Within DFT-r2SCAN, a (110)-oriented surface of tetragonal AgCu in P4/nmm, No. 129 (slab thickness = 4.0 Å) is found to have a nearest-neighbor distance averaged over all atoms of 2.494 Å, a slab thickness between the outermost nuclei of 2.092 Å and a shortest interatomic distance d_min of 2.349 Å.

hexagonal MoSe₂Te₂W in P6̄m2, No. 187 was studied in DFT-PBE (remark: doubtful: it includes the strain energy of another functional's geometry), where its ΔE_f equals -0.35 eV/atom.

In at the Sn position (InSn) in ilmenite-type MgO₃Sn (on 1 of 8 sublattice sites) was studied in PW91, where its net magnetic moment of the simulation cell (spin only) equals 0.998 μ_B and its largest local magnetic moment (spin contribution) equals 0.095 μ_B.

A neutral Mn-on-Se antisite defect (MnSe) in orthorhombic MnO₄Se in Cmcm, No. 63 (pure-element reservoirs, 36-atom supercell) was studied in DFT-PBEsol (remark: not the ground state), where its energy of formation equals -3.07 eV.

Within r2SCAN+rVV10, a two-dimensional structure of rhombohedral BiMnSbTe₄ in R3m, No. 160 (2 monolayers) is found to have a largest local magnetic moment (spin contribution) of 4.318 μ_B.

Ag at the Pt position (AgPt) (site 3 of 3) in tetragonal AsIn₂Pt₈ in P4/mmm, No. 123 (x_Ag = 6.25%) was studied in rVV10, where its electronic density of states near the Fermi level (within about 0.4 eV) equals 0.373 states/eV per atom.

Within optB88-vdW, monoclinic Br₄Cl₄HfZr in P2, No. 3 is found to have an average volume per atom of 29.8 Å3/atom.

O₂V(R) was studied in DFT-PBEsol, where its average volume per atom equals 9.7 Å3/atom. Measurements on it find a volume of 9.77 Å³/atom (diffraction).

Te substituting for As in Ga3AsSb2 in P3m1 (1 in 4) was studied in DFT-PBE, where its electronic density of states near the Fermi level (within about 0.4 eV) equals 0.129 states/eV per atom.

Within DFT-PBEsol, the (100) surface of TiNbP2 in Imm2 (5.0 Å film) is found to have an E_vac − E_F of 4.32 eV.

3C-SiC in F-43m was studied in DFT-r2SCAN, where its theoretical E_gap equals 1.71 eV. When it is measured, the band gap is 2.39 eV (3C, 298 K).

A (010)-oriented surface of monoclinic AlGaInN₃ in Cm, No. 8 (slab thickness = 14.7 Å) was studied in PET-MAD-S 1.6 (machine-learned potential), where its surface energy σ equals 1.77 J/m².

A sheet of W2Se3Te was studied in GLLB-SC, where its electron effective mass m* equals 0.34 m_e.

Within DFT-PBEsol, a neutral Ga self-interstitial (Gaᵢ) in rhombohedral AsBiGa₂ in R3m, No. 160 (supercell size: 28 atoms) is found to have an electronic density of states near the Fermi level (within about 0.4 eV) of 0.133 states/eV per atom.

Within DFT-r2SCAN, trigonal HfN₃TiZr in P3m1, No. 156 is found to have an electronic density of states near the Fermi level (within about 0.4 eV) of 0.339 states/eV per atom.

A sheet of PdNb2S6 was studied in DFT-PBE, where its E_vac − E_F equals 5.59 eV.

Within DFT-PBEsol, trigonal LiSbTe₂ in P3̄m1, No. 164 is found to have an average volume per atom of 27.4 Å3/atom.

Within DFT-PBEsol, a neutral W-on-Si antisite defect (WSi) in hexagonal C₂SiW in P6₃mc, No. 186 (supercell size: 32 atoms) is found to have an average outward breathing displacement of the defect's nearest neighbours of 0.077 Å and a maximum change in position of a host atom of 0.161 Å.

orthorhombic AuCu₂Sn in Ama2, No. 40 was studied in PET-OMAD-S (machine-learned potential), where its average volume per atom equals 15.7 Å3/atom.

A neutral missing Si atom (VSi) in tetragonal ordered Sn₀.₂Si₀.₈C in I4̄, No. 82 (supercell size: 30 atoms) was studied in HSE06+D3(BJ), where its theoretical occupied-unoccupied gap equals 1.152 eV, its net magnetic moment of the simulation cell (spin only) equals 2 μ_B and its largest local magnetic moment (spin contribution) equals 0.390 μ_B.

A neutral missing Bi atom (VBi) in orthorhombic Bi₂GeO₅ in Cmc2₁, No. 36 (pure-element reservoirs, 32-atom supercell) was studied in DFT-r2SCAN, where its energy of formation equals 7.26 eV.

Within DFT-r2SCAN, tetragonal BaGaLiP₂ in I4̄m2, No. 119 (remark: doubtful: it includes the strain energy of another functional's geometry) is found to have a ΔE_f of -0.94 eV/atom.

Within PET-OMat-S (machine-learned potential), the (100) surface of BaIn2SiGe in I4mm (9.2 Å film) is found to have a surface energy σ of 0.36 J/m².

cubic OPaS in F4̄3m, No. 216 was studied in DFT-r2SCAN, where its electronic density of states near the Fermi level (within about 0.2 eV) equals 1.099 states/eV per atom and its mean Fermi speed equals 1.678 10⁵ m/s.

Within DFT-PBEsol, orthorhombic ordered Ga₀.₇₅Al₀.₂₅As in Amm2, No. 38 is found to have an a of 4.027 Å, a lattice constant b of 8.047 Å and a lattice parameter c of 11.36 Å.

orthorhombic Ge₂LaTi in Cmcm, No. 63 was studied in SevenNet-l3i5 (machine-learned potential), where its lowest q = 0 optical phonon frequency ν_opt (minus sign if imaginary) equals 42.99 cm-1.

Within DFT (LDA), a (311)-oriented surface of strontiofluorite (F₂Sr) (slab thickness = 8.8 Å) is found to have an ionization energy of 6.87 eV. When F2Sr (Fm-3m) is measured, the ionisation energy is 10.96 eV (printed as work function, Fermi energy plus half the gap).

CuCdHf2O6 in R3 was studied in r2SCAN+rVV10, where its net spin moment equals 0.10 μ_B/atom.

LiAlO2 in P41212 was studied in HSE06@PBE, where its theoretical smallest direct gap equals 6.441 eV.

L12 MnPt₃ in Pm3̄m, No. 221 was studied in DFT-PBE, where its average volume per atom equals 15.2 Å3/atom. Measurements on it find a volume of 14.83 Å³/atom (diffraction).

Within revPBE, a (010)-oriented surface of monoclinic GeIrPtSi in P2₁/m, No. 11 (slab thickness = 3.6 Å) is found to have an E_vac − E_F of 4.51 eV.

Within DFT (LDA), a (112̄0)-oriented surface of rhombohedral MgSSeSn in R3m, No. 160 (slab thickness = 7.8 Å) is found to have an ionization energy of 4.88 eV.